First-principles data

Ag₂HgSiS₂Se₂ (space group Fmm2) was studied in r2SCAN, where its computed minimum direct band gap equals 0.673 eV.

Mg2PbS3 (space group P-3m1) was studied in HISS, where its computed minimum direct band gap equals 2.971 eV.

Experiment gives AgGaS2 (I-42d) a band gap of 2.56 eV. chalcopyrite silver gallium sulfide was studied in DD-r²SCANH, where its computed minimum direct band gap equals 2.612 eV.

AgAsCO (space group P2₁/m) was studied in HSEsol, where its computed minimum direct band gap equals 2.333 eV.

In experiments on unstrained SiC (3C, F-43m), the smallest direct gap is 6.0 eV (298 K). 10H-silicon carbide (space group P3m1) ((101̄0) plane strained biaxially by +1%) was studied in DD-r²SCANH, where its computed minimum direct band gap equals 4.441 eV.

Within GLLB-SC, Mg₃NF₃ (space group Pm3̄m) is found to have a computed minimum direct band gap of 7.256 eV.

BaZrP₂O₈ (space group P3̄m1) was studied in HSE06 (remark: doubtful: two programs disagree under PBEsol), where its computed minimum direct band gap equals 5.864 eV.

Within mBJ, KTlPb₂Cl₆ (space group R3) ((101̄0) plane strained biaxially by +1%) is found to have a computed minimum direct band gap of 4.046 eV.

Within r²SCANh, In2Si2O7 (space group C2/m) (-2.4% uniaxial strain along [010], other dimensions held) is found to have a computed minimum direct band gap of 4.793 eV.

ilmenite-type CaPbO3 (space group R-3) was studied in HSE06, where its computed minimum direct band gap equals 3.183 eV and its direction-averaged hole mass mh (harmonic mean) equals 2.794 m₀.

ordered Sn₀.₁₂₅Si₀.₃₇₅Ge₀.₅ (space group Pm) was studied in LAK, where its computed minimum direct band gap equals 0.996 eV.

Within DD-r²SCANH, Au₂Al₂Se₃Te (space group C2) is found to have a computed minimum direct band gap of 2.119 eV.

Within HSE06, Ca₂SnGeSe₄ (space group P2/m) (-2.25% biaxial strain parallel to (001), zero out-of-plane strain) is found to have a computed minimum direct band gap of 1.497 eV, a strain energy of 10.31 meV per atom and an average in-plane stress (tensile positive) of -2.961 GPa.

SrCaBi₄O₈ (space group Cm) ((100) plane strained biaxially by -1.2%) was studied in HISS, where its computed minimum direct band gap equals 4.428 eV.

In2GaAlN4 (space group R3m) was studied in evGW0@PBEsol, where its computed minimum direct band gap equals 1.300 eV.

As measured, unstrained Sn3SSe5 (alloy, P-3m1) has an optical gap of 1.41 eV (300 K, piezoreflectance). Sn₃SSe₅ (space group R3) ([11̄00]–[112̄0] shear strain: +3.6%) was studied in GW (G₀W₀@HSE06), where its computed minimum direct band gap equals 1.651 eV.